CaAu3Ga (Pa-3): theory against experiment

### Volume
| source | value | notes |
|---|---|---|
| DFT-r2SCAN | 19.44 Å³/atom | calculated |
| expt. | 18.77 Å³/atom | 273 K, diffraction |